DFT results

Task: estimate the r2SCAN+D3(BJ) result for tetradymite-type Sb2SeTe2 (R-3m, #166) (+2.25% biaxial strain in the (0001) plane).
Answer: volume 31.3 Å³ per atom
Experiment gives unstrained Sb2SeTe2 (R-3m) a volume of 30.32 Å³/atom (302 K, diffraction).

Q: What does GGA-PBE give for Pd8PI (P-4, #81) (-1% uniaxial strain along [110])?
A: The mean density of states in a window of roughly ±0.2 eV centred on EF is 0.468 states/eV per atom, the ΔE vs. the undeformed cell is 0.539 meV atom⁻¹ and the uniaxial stress (tension positive) is -1.057 GPa.

Task: estimate the DFT-LDA result for MnO (manganese monoxide) (I-4m2, #119) (-1.5% biaxial strain in the (001) plane) (remark: doubtful: the average over energy may be far from the value at the Fermi level itself, and can even change the other way).
Answer: mean density of states in a window of roughly ±0.4 eV centred on EF 0.126 states/eV per atom

Task: estimate the B3LYP result for rutile (titania) (+1.5% biaxial strain in the (001) plane, other dimensions held).
Answer: calculated min. direct gap 3.626 eV
In the lab, unstrained TiO2 (rutile, P42/mnm) shows a smallest direct gap of 3.2 eV.

Q: What does Tersoff (force field) give for SiGe (Imm2, #44) (-2% biaxial strain in the (001) plane)?
A: The ΔE vs. the undeformed cell is 10.22 meV atom⁻¹ and the average in-plane stress (tensile positive) is -3.933 GPa.

Task: estimate the HSE result for AgVO3 (silver metavanadate) (Fd-3m, #227) (on the lattice of AgTaO3).
Answer: calculated band gap 1.87 eV

Task: estimate the PET-OMAD-S (machine-learned potential) result for Zr5SiN8 (F-43m).
Answer: E_form -1.49 eV per atom

Task: estimate the HSE06@PBE result for BaSrZr2O6 (Amm2, #38) (+3% biaxial strain in the (100) plane).
Answer: calculated min. direct gap 5.681 eV

Q: What does PBE+D3(BJ) give for AlBN2 (P-6m2, #187) (at 4 GPa)?
A: The relative change in volume ΔV/V0 is -10.13 %.

Q: What does r²SCAN give for InAlO3 (R32, #155) (+2.25% uniaxial strain along [0001])?
A: The volume is 10.7 Å³ per atom.

Q: What does GGA-PBEsol give for Mn2NiCu (R3m, #160) (+2.4% shear strain between [0001] and [11-20])?
A: The mean density of states in a window of roughly ±0.2 eV centred on EF is 1.231 states/eV per atom, the ⟨vF⟩ is 2.432 10⁵ m/s, the ΔE vs. the undeformed cell is 1.568 meV atom⁻¹ and the σ_shear is 1.968 GPa.

Task: estimate the PBE+U result for NaLa4CoO8 (Cmmm, #65).
Answer: volume 13.9 Å³ per atom

Task: estimate the GGA-PBE result for Mn3Ni9Ga4 (P4/mmm, #123) (+1.6% biaxial strain in the (001) plane).
Answer: volume 12.1 Å³ per atom

Task: estimate the GGA-PBE result for GaAlO3 (Cm, #8) (+0.75% biaxial strain in the (100) plane).
Answer: calculated min. direct gap 3.276 eV
In experiments on GaAlO3 (alloy, R-3c), the band gap is 6.45 eV (film, XPS energy-loss onset).

Task: estimate the HSE result for ZrHf3O8 (P2/m, #10).
Answer: calculated band gap 5.53 eV

Task: estimate the GFN1-xTB (tight binding) result for Al6PAs5 (Pm).
Answer: modulus of rigidity (Hill average) 29.36 GPa, VRH-averaged elastic modulus E 77.03 GPa, isotropic Poisson ratio (VRH) 0.312, Vickers hardness HV from an empirical formula 4.433 GPa, longitudinal acoustic velocity (polycrystalline average) 5.435 km/s and S-wave velocity of the polycrystalline material 2.841 km/s

Task: estimate the GGA-PBE result for Ge5Si (P-3m1, #164).
Answer: volume 23.5 Å³ per atom

Task: estimate the GGA-PBE result for Ga5AlN6 (Cm) (+1.2% biaxial strain in the (001) plane).
Answer: calculated min. direct gap 1.924 eV

Task: estimate the MACE-MPA-0 (machine-learned potential) result for Li4PbSe2I2 (P4/mmm).
Answer: compression modulus 27 GPa

Task: estimate the GGA-PBEsol result for Tl2N2O3S3 (Pm, #6) (on the lattice of Cs2N2O3S3).
Answer: nearest-neighbor distance averaged over all atoms 1.702 Å and mean distance between the Tl site and its first-shell neighbors 3.587 Å

Q: What does GGA-PBEsol give for HfZr2TiO8 (Cmm2, #35) (-1.5% biaxial strain in the (001) plane)?
A: The calculated band gap is 2.65 eV.

Task: estimate the PET-OMAD-S+D3(BJ) (machine-learned potential) result for SnSSe (Cm, #8) (-2.4% biaxial strain in the (100) plane).
Answer: ΔE vs. the undeformed cell 7.209 meV atom⁻¹ and average in-plane stress (tensile positive) -2.284 GPa

Task: estimate the LAK result for Rh3Al (P-6m2, #187).
Answer: calculated band gap 0.00 eV

Q: What does GGA-PBEsol give for MgNi3O4 (R-3m, #166) (-2.4% biaxial strain in the (11-20) plane)?
A: The largest local magnetic moment (spin contribution) is 1.232 μ_B, the ΔE vs. the undeformed cell is 11.58 meV atom⁻¹ and the average in-plane stress (tensile positive) is -8.765 GPa.

Q: What does PBE+U give for MnNi2SeO6 (R3, #146)?
A: The lattice parameter a is 5.132 Å and the cell length c is 13.80 Å.

Q: What does GGA-PBEsol give for TaVN2 (P-6m2, #187)?
A: The modulus of rigidity (Hill average) is 254.0 GPa, the VRH-averaged elastic modulus E is 614.0 GPa, the C11 is 645.2 GPa, the C12 is 200.3 GPa, the C13 is 150.5 GPa and the C33 is 887.2 GPa.

Task: estimate the RPBE result for Pb2FeBiO6 (P4/mmm, #123) (remark: doubtful).
Answer: mean density of states in a window of roughly ±0.2 eV centred on EF 0.203 states/eV per atom and spin polarization near the Fermi level -16.37 %

Task: estimate the r²SCAN result for MnFe (Pm-3m, #221).
Answer: total magnetic moment per atom 1.51 μB per atom

Q: What does DFT-LDA give for a sheet of HfSSe?
A: The electron affinity χ is 5.27 eV.

Q: What does PET-OMat-S (machine-learned potential) give for In3Sc2AlN6 (P31m, #157)?
A: The modulus of rigidity (Hill average) is 57.18 GPa, the VRH-averaged elastic modulus E is 150.5 GPa, the C11 is 222.8 GPa, the C12 is 110.6 GPa, the C13 is 90.01 GPa and the C33 is 204.9 GPa.

Q: What does GGA-PBEsol give for Rb2PtH6 (Fm-3m, #225) (on the lattice of Cs2PtH6)?
A: The low-frequency dielectric constant is 7.6.

Task: estimate the MACE-MPA-0 (machine-learned potential) result for CsPbI2Br perovskite (P4/mmm).
Answer: volume 49.6 Å³ per atom
As measured, CsPbI2Br (P21/m) has a volume of 48.16 Å³/atom (295 K, diffraction).